Calculated properties

In the lab, ErCuSi (P63/mmc) shows a volume of 17.96 Å³/atom (diffraction). r2SCAN meta-GGA predicts that ErCuSi in P6_3/mmc has a volume of 17.9 Å³ per atom.
DFT (PBEsol) predicts that SnNb2CCl2 in P-3m1 has a volume of 19.1 Å³ per atom.